DFT results

[LDA] RbPBr6 (No. 12), +3% (001) biaxial strain, out-of-plane dimension fixed (remark: without LO-TO splitting): highest zone-center phonon frequency = 354 cm⁻¹
[PET-MAD-S 1.6 (machine-learned potential)] Ta2WB2 (No. 127) (remark: without LO-TO splitting): highest zone-center phonon frequency = 589 cm⁻¹
[rVV10] Sn3S4Se2 (No. 156) (remark: without LO-TO splitting): highest zone-center phonon frequency = 314 cm⁻¹
[PBEsol] YCoAl2 (No. 63) (remark: without LO-TO splitting): highest zone-center phonon frequency = 348 cm⁻¹
[PBEsol] GeSi3C3Sn (No. 38) (remark: without LO-TO splitting): highest zone-center phonon frequency = 755 cm⁻¹
[PBEsol] BaGeAs2O8 (No. 12), -2% isotropic strain within the (001) plane (remark: without LO-TO splitting): highest zone-center phonon frequency = 907 cm⁻¹
[EAM (force field)] Ta3Mo5 (P4mm) (remark: without LO-TO splitting): highest zone-center phonon frequency = 225 cm⁻¹
[PBEsol] ordered Mg0.5Zn0.5O (No. 123) (remark: without LO-TO splitting): highest zone-center phonon frequency = 497 cm⁻¹
[BLYP] copper(I) tetracyanoborate (No. 215), ε_[001] = -4.5%, uniaxial (remark: without LO-TO splitting): highest zone-center phonon frequency = 2275 cm⁻¹
[HSE06+D3] chlorine azide (No. 36), at 4 GPa (remark: without LO-TO splitting): highest zone-center phonon frequency = 2364 cm⁻¹
[PBEsol] indium monosulfide (No. 58), +1% (100) biaxial strain, out-of-plane dimension fixed (remark: without LO-TO splitting): highest zone-center phonon frequency = 313 cm⁻¹ [experiment: unstrained InS (Pnnm): highest zone-centre phonon = 317.6 cm⁻¹ (single crystal, 300 K, Raman scattering)]
[PET-OMat-S (machine-learned potential)] CePdP (No. 194) (remark: without LO-TO splitting): highest zone-center phonon frequency = 294 cm⁻¹
[PBEsol] Lu2PtO2 (No. 139) (remark: without LO-TO splitting): highest zone-center phonon frequency = 603 cm⁻¹
[SevenNet-0 (machine-learned potential)] Sr4SnGeO8 (No. 12) (remark: without LO-TO splitting): highest zone-center phonon frequency = 702 cm⁻¹
[PET-OMat-S (machine-learned potential)] Cd2HgZn3Se6 (No. 156) (remark: without LO-TO splitting): highest zone-center phonon frequency = 218 cm⁻¹
[PBEsol] KMg2Cd2P3 (No. 166), same cell size and shape as KMg2Cd2As3 (remark: without LO-TO splitting): highest zone-center phonon frequency = 368 cm⁻¹
[r2SCAN] SrAg2AlGe (No. 44) (remark: without LO-TO splitting): highest zone-center phonon frequency = 267 cm⁻¹
[HSEsol] MnCu2Ga (No. 225) (remark: without LO-TO splitting): highest zone-center phonon frequency = 227 cm⁻¹
[MACE-MPA-0 (machine-learned potential)] La2Ge2S3OCl2 (No. 6) (remark: without LO-TO splitting): highest zone-center phonon frequency = 392 cm⁻¹
[HSE06] MgCdZn2S4 (No. 111), +1% isotropic strain within the (001) plane (remark: without LO-TO splitting): highest zone-center phonon frequency = 346 cm⁻¹
[PET-OMat-S (machine-learned potential)] AlSc2In3N6 (No. 156) (remark: without LO-TO splitting): highest zone-center phonon frequency = 622 cm⁻¹
[PBEsol] MnTlSn (No. 107) (remark: without LO-TO splitting): highest zone-center phonon frequency = 147 cm⁻¹
[PBEsol] CsScW2O8 (No. 164) (remark: without LO-TO splitting): highest zone-center phonon frequency = 1001 cm⁻¹
[PBEsol] PtSiS (No. 29), at 10 GPa (remark: without LO-TO splitting): highest zone-center phonon frequency = 474 cm⁻¹
[BEEF-vdW] V4NiZn (No. 123) (remark: without LO-TO splitting): highest zone-center phonon frequency = 307 cm⁻¹
[PBEsol] ScCdGaAl (Pmmm) (remark: without LO-TO splitting): highest zone-center phonon frequency = 290 cm⁻¹
[PBEsol] V2MoAl (No. 40) (remark: without LO-TO splitting): highest zone-center phonon frequency = 364 cm⁻¹
[PET-OMat-S (machine-learned potential)] In4GaAsSb4 (No. 160) (remark: without LO-TO splitting): highest zone-center phonon frequency = 195 cm⁻¹
[MACE-MPA-0 (machine-learned potential)] HfPt7 (Fm-3m) (remark: without LO-TO splitting): highest zone-center phonon frequency = 179 cm⁻¹
[r2SCAN] LaPbSbO6 (No. 149), at 15 GPa (remark: without LO-TO splitting): highest zone-center phonon frequency = 727 cm⁻¹
[r2SCAN] KAu2PSe4 (No. 23), at 3 GPa (remark: without LO-TO splitting): highest zone-center phonon frequency = 426 cm⁻¹
[r2SCAN] MgLa2FeO6 (No. 148) (remark: doubtful; without LO-TO splitting): highest zone-center phonon frequency = 684 cm⁻¹